Compound  Symmetry  Case  Theory  Remark  Result  experiment
indium bromide (InBr3)  P63/m  -  BLYP  doubtful: it relaxed to a cell whose proportions differ from the given one's by over 8%  atomic volume 48.4 Å3/atom  InBr3 (C2/m): volume 30.33 Å³/atom (diffraction)
ReSSe  R3m  -  r²SCAN  -  average DOS within approximately ±0.2 eV of the Fermi level 0.670 states/eV per atom; Fermi velocity averaged over the Fermi surface 3.632 10⁵ m/s  -
MgZnO2  Cm  +2% biaxial strain in the (100) plane, other dimensions held  r²SCAN  -  average nearest-neighbor distance 1.994 Å; distance from zinc to the closest atom in its first coordination shell 1.990 Å; d_max from Zn to its first coordination shell 2.015 Å  -
Mn3ZnC  Pm-3m  -  PBEsol  -  net spin moment 1.16 Bohr magnetons per atom  saturation moment per atom 0.948 μB (perovskite, ferromagnetic, per Mn atom)
Ag2CuSn  Fm-3m  -  PBEsol  -  average DOS within approximately ±0.2 eV of the Fermi level 0.216 states/eV per atom; Fermi velocity averaged over the Fermi surface 11.90 10⁵ m/s; elastic stiffness coefficient c11 95.76 GPa; elastic stiffness coefficient c12 107.6 GPa; elastic stiffness coefficient c44 42.79 GPa  -
Co9Cu5 intermetallic  P3m1  -2.4% biaxial strain in the (0001) plane  PBEsol  -  net spin moment 1.00 Bohr magnetons per atom  -
barium hafnium lead oxide (Ba2HfPbO6)  P4/mmm  -  r²SCAN  without LO-TO splitting  ω_max(Γ) 699 1/cm  -
SbVSe4  P-6m2  +2% biaxial strain in the (0001) plane  PBE+D3(BJ)  -  atomic volume 22.7 Å3/atom  -
cadmium mercury zinc sulfide (Cd2HgZnS4)  P3m1  +1.6% biaxial strain in the (0001) plane, other dimensions held  TPSS  -  conduction-band effective mass 0.11 m0  -
Mo2SeTe3  Pm  -1% biaxial strain in the (001) plane  LDA  -  average DOS within approximately ±0.4 eV of the Fermi level 0.333 states/eV per atom; strain energy 2.514 meV atom⁻¹; average of the two in-plane principal stresses (tension taken as positive) -1.717 GPa  -
Ag2AuSn intermetallic  P3m1  on the lattice of Ag2CuSn  r²SCAN  -  average nearest-neighbor distance 2.804 Å; average distance from the Au site to its 12 nearest neighbors 2.952 Å  -
NiCu3  R-3m  -  PET-OMat-S (machine-learned potential)  -  atomic volume 11.5 Å3/atom  -
In6AlP5As2  R3m  +3% biaxial strain in the (0001) plane  LAK  -  conduction-band effective mass 0.10 m0  -
Sn  P63/mmc  -  r²SCAN  -  atomic volume 35.3 Å3/atom  Sn (I41/amd): volume 27.05 Å³/atom (diffraction)
CoNiAl2 intermetallic  P4/mmm  -  PBEsol  doubtful: it includes the strain energy of another functional's geometry  formation energy -0.62 eV per atom  -
chromium silicide (Cr2Si)  P-3m1  -  PBE  doubtful  net spin moment 0.63 Bohr magnetons per atom  -
scandium germanide (ScGe)  Cmcm  +1% biaxial strain in the (100) plane  PBE  -  average DOS within approximately ±0.2 eV of the Fermi level 0.516 states/eV per atom; Fermi velocity averaged over the Fermi surface 4.341 10⁵ m/s  -
aluminum indium nitride (Al3InN4)  P-43m  -  PBE  -  ε(0) 9.7  -
chalcopyrite CuGaSe2  -  -  HSE06  -  theoretical band gap 1.36 eV  band gap 1.68 eV (chalcopyrite, 300 K)
indium gallium nitride (In5GaN6)  Pmm2  +4.5% biaxial strain in the (001) plane, other dimensions held  MACE-MPA-0 (machine-learned potential)  -  strain energy 45.16 meV atom⁻¹; average of the two in-plane principal stresses (tension taken as positive) 9.547 GPa  -
Na2HCl  R-3m  -  SevenNet-l3i5 (machine-learned potential)  without LO-TO splitting  ω_max(Γ) 596 1/cm  -
RuCoNi intermetallic  I4mm  -  MACE-MPA-0 (machine-learned potential)  -  formation energy 0.14 eV per atom  -
Al3Sb2P  Cmc21  -  MACE-MPA-0 (machine-learned potential)  -  atomic volume 26.3 Å3/atom  -
lanthanum lutetium fluoride (LaLuF6)  P2/m  +0.8% uniaxial strain along [010]  HSE06@PBE  doubtful: the result may have an error that comes from the set-up or the analysis  theoretical minimum direct band gap 11.09 eV  -
molybdenum nitride (MoN)  P63/mmc  +1% biaxial strain in the (0001) plane  PBE+rVV10L  -  atomic volume 10.2 Å3/atom  unstrained MoN (P63mc): volume 10.01 Å³/atom (diffraction)
Pd2GeBi  Cm  at 7.5 GPa  RPBE  -  average DOS within approximately ±0.2 eV of the Fermi level 0.325 states/eV per atom  -
cesium rubidium titanium chloride (CsRbTiCl6)  F-43m  on the lattice of CsRbZrCl6  WC  -  theoretical band gap 2.24 eV  -
L12 La3In  -  -  PET-OMat-S (machine-learned potential)  -  atomic volume 32.6 Å3/atom  volume 32.88 Å³/atom (diffraction)
lithium aluminum titanium oxide (LiAlTi2O6)  P4/mmm  -  SevenNet-0 (machine-learned potential)  -  atomic volume 11.2 Å3/atom  -
PtAuAg2Zn4 intermetallic  Pmmm  -  PET-OMat-S (machine-learned potential)  doubtful: it relaxed to a cell whose proportions differ from the given one's by over 8%  lowest ω_opt(Γ) (< 0 if imaginary) 51.98 1/cm  -
Mo2S3Se  P-3m1  -  GLLB-SC  -  theoretical band gap 0.91 eV  Mo2S3Se (alloy, P63/mmc): optical gap 1.79 eV (1 layer, photoluminescence)
CoCu2In intermetallic  P2/m  on the lattice of CoCu2Al  PBE  -  average DOS within approximately ±0.2 eV of the Fermi level 0.562 states/eV per atom; Fermi velocity averaged over the Fermi surface 3.977 10⁵ m/s; maximum spin magnetic moment on a single atom 0.000 Bohr magnetons  -